First-principles data

Q: What does DFT-PBEsol give for YInN₂ [P3m1] (remark: doubtful)?
A: The hole effective mass (harmonic mean over directions) is 2.255 m_e.

Q: What does PBEsol+D3(BJ) give for chalcopyrite AgAlSe₂?
A: The enthalpy of formation is -0.49 eV per atom.

Q: What does DFT-PBEsol give for BaMoO₄ [Cmcm]?
A: The total (electronic + ionic) dielectric constant is 7.5.
In experiments on BaMoO4 (I41/a), the static permittivity is 9.3 (ceramic, microwave frequency).

Q: What does hybrid DFT (HSE06) give for CaAgAsO₄ [Cmcm]?
A: The volume is 14.0 Å^3/atom.

Q: What does DFT (LDA) give for VIr [Pm3̄m] (remark: doubtful)?
A: The volume is 13.4 Å^3/atom.
Experimentally, VIr (P4/mmm) has a volume of 14.00 Å³/atom (diffraction).

Q: What does DFT-PBEsol give for CsScO₂ [P4/nmm] (remark: without LO-TO splitting)?
A: The highest phonon wavenumber at q = 0 (without LO–TO splitting) is 758 cm⁻¹.

Q: What does HISS give for NbMnAl₂ [Imm2]?
A: The volume is 13.8 Å^3/atom.

Q: What does hybrid DFT (HSE06) give for RuPt₂Al₃ [P4/mmm]?
A: The calculated VBM–CBM gap is 0.00 eV.

Q: What does DFT (r2SCAN) give for LaPtNiGa [R3m]?
A: The intrinsic resistivity at 300 K is 25.2 uOhm cm.

Q: What does MACE-MPA-0+D3(BJ) (machine-learned potential) give for ordered Zn₁.₅Cd₀.₅OS [C2]?
A: The volume is 16.4 Å^3/atom.

Q: What does rVV10 give for montroydite (HgO) [Pnma] (+2% (001) biaxial strain)?
A: The strain energy is 3.484 meV atom⁻¹ and the mean biaxial stress (tension positive) is 1.640 GPa.

Q: What does r2SCAN+D3(BJ) give for Ba₄O₃ [P4̄3m] (+1.2% (111) biaxial strain)?
A: The volume is 31.7 Å^3/atom.

Task: estimate the MACE-MPA-0 (machine-learned potential) result for SrMgIn2 [Fm-3m] (remark: without LO-TO splitting).
Answer: highest phonon wavenumber at q = 0 (without LO–TO splitting) 136 cm⁻¹

Task: estimate the DFT (r2SCAN) result for BeZn₃SeTe₃ [Cm].
Answer: calculated VBM–CBM gap 1.56 eV

Task: estimate the hybrid DFT (HSE06) result for NiAu4Ag [P4/mmm] (+1.5% shear strain between [100] and [001]).
Answer: calculated VBM–CBM gap 0.00 eV

Q: What does DFT (LDA) give for ordered AlTa₀.₅Nb₀.₅Se₄ [Immm]?
A: The enthalpy of formation is -0.64 eV per atom.